Simulation summary

1. SnZnO2 in Pm, at 4 GPa: r²SCAN+D3(BJ) calculated band gap 0.00 eV
2. ZrTiO2S2 in Cmmm: DFT (PBEsol) cell parameter a 6.718 angstrom, b 8.721 angstrom, c-axis lattice parameter 3.134 angstrom, ρ 4.254 g/cm^3, mean NN distance 2.162 angstrom
3. ZnCd2MgO4 in Pm, uniaxial strain ε = +2% along [001]: DFT (PBE) hole effective mass (harmonic mean over directions) 0.376 mₑ
4. W4SSe7 in Cm, uniaxial strain ε = +3% along [100]: PET-MAD-S 1.6+D3(BJ) (machine-learned potential) strain energy 1.637 meV per atom, tension-positive uniaxial stress 0.728 GPa
5. Sc5AlN6 in Cm: DFT-LDA hole effective mass (harmonic mean over directions) 0.366 mₑ
6. Sc5GaN6 in Amm2: DFT (PBEsol) calculated band gap 0.66 eV
7. LiPb in Amm2: DFT (PBEsol) cell parameter a 4.684 angstrom, b 3.401 angstrom, c-axis lattice parameter 5.748 angstrom, ρ 7.767 g/cm^3, mean NN distance 3.040 angstrom
8. AlMn3C in Pm-3m, non-spin-polarized: WC D(E) averaged from about 0.4 eV below to about 0.4 eV above E_F 1.525 states/eV per atom, total energy relative to the ferromagnetically initialized calculation 124.7 meV per Mn atom
9. Pb2ZrTiO6 in P4mm: DFT (PBEsol) cell volume per atom 13.4 Å^3/atom
10. Ir2Ag3LiO6 in C2/m, -3% [010] uniaxial strain, lateral dimensions fixed: DFT (PBE) mean NN distance 2.047 angstrom, minimum distance from Ag to its nearest neighbors 2.106 angstrom, maximum distance from Ag to its first-shell neighbors 2.120 angstrom
11. Ba2FeNbO6 in P4/mmm, +1% biaxial strain in the (001) plane: DFT (PBEsol) cell parameter a 4.034 angstrom, c-axis lattice parameter 8.175 angstrom, ρ 6.484 g/cm^3, mean NN distance 2.146 angstrom, minimum distance from Nb to its nearest neighbors 1.954 angstrom, maximum distance from Nb to its first-shell neighbors 2.017 angstrom
12. MoNbS2Se2 in P3m1, -3.6% biaxial strain parallel to (0001), zero out-of-plane strain: GFN1-xTB (tight binding) D(E) averaged from about 0.2 eV below to about 0.2 eV above E_F 0.720 states/eV per atom, strain energy 22.84 meV per atom, mean in-plane stress σ_∥ (positive = tensile) -6.149 GPa
13. open-framework silicon (Si24), -2.25% (001) biaxial strain: GW (G₀W₀@PBE) calculated minimum vertical band gap 1.019 eV; vs measured: unstrained Si (Cmcm): smallest direct gap 1.39 eV (powder, optical absorption edge)
14. Mo2TiHfSi8 in Pm, -1.6% (100) biaxial strain: r2SCAN meta-GGA cell volume per atom 14.5 Å^3/atom
15. rhombohedral germanium telluride, +1.5% (0001) biaxial strain: PET-OMat-S (machine-learned potential) lowest zone-center optical phonon frequency (negative if imaginary) 85.65 cm-1
16. RuNiAl2 in P4/mmm, -1% uniaxial strain along [100]: PET-OMat-S (machine-learned potential) cell volume per atom 12.8 Å^3/atom
17. CdS in P63/mmc: DFT (PBEsol) cell parameter a 3.814 angstrom, c-axis lattice parameter 6.374 angstrom, ρ 5.974 g/cm^3, mean NN distance 2.718 angstrom, minimum distance from S to its nearest neighbors 2.718 angstrom, maximum distance from S to its first-shell neighbors 2.718 angstrom; vs measured: CdS (P63mc): density 4.9 g/cm³
18. matlockite-type barium hydride chloride: DFT (PBEsol) calculated band gap 3.31 eV
19. α-cuprous aluminum tetrachloride: PET-OMat-S (machine-learned potential) formation energy -1.36 eV per atom
20. Mg5S4Se in R3m: DFT (PBE) hole effective mass (harmonic mean over directions) 0.719 mₑ
21. TaInSr2O6 in Fm-3m: r2SCAN meta-GGA (remark: doubtful) hole effective mass (harmonic mean over directions) 1.289 mₑ
22. CuSb2GaSe5 in P3m1: r²SCAN+rVV10 calculated band gap 0.00 eV
23. BiK2SbF12 in Cmmm: DFT (PBEsol) cell volume per atom 17.6 Å^3/atom
24. In4AsP3 in P-43m: SevenNet-0 (machine-learned potential) formation energy -0.22 eV per atom
25. Mo4S3Se4Te in Pm, uniaxial strain ε = +0.5% along [010]: GFN1-xTB (tight binding) (remark: doubtful: it relaxed to a cell whose proportions differ from the given one's by over 8%) strain energy 0.178 meV per atom, tension-positive uniaxial stress 0.609 GPa
26. Mo2Ta2S7Se in P3m1, +1.5% (0001) biaxial strain: PBE+D3(BJ) (remark: doubtful) D(E) averaged from about 0.4 eV below to about 0.4 eV above E_F 0.330 states/eV per atom
27. Cu2VGe in P4/mmm: DFT (PBEsol) ρ 8.244 g/cm^3, mean NN distance 2.543 angstrom, cell parameter a 3.596 angstrom, c-axis lattice parameter 3.903 angstrom, mean Cu-site bond distance (CN = 12) 2.617 angstrom
28. TaCr3Na2O8 in R-3m: PBE+U cell volume per atom 12.2 Å^3/atom
29. KScZr2O6 in Amm2: DFT (PBEsol) hole effective mass (harmonic mean over directions) 1.784 mₑ
30. aluminum diboride in P6/mmm, -3% (0001) biaxial strain: DFT (PBE) D(E) averaged from about 0.2 eV below to about 0.2 eV above E_F 0.126 states/eV per atom, strain energy 32.27 meV per atom, mean in-plane stress σ_∥ (positive = tensile) -20.88 GPa
31. AlInPSb in Pmm2: LAK calculated minimum vertical band gap 0.691 eV
32. MoNbN2 in P-3m1: DFT-LDA D(E) averaged from about 0.2 eV below to about 0.2 eV above E_F 0.376 states/eV per atom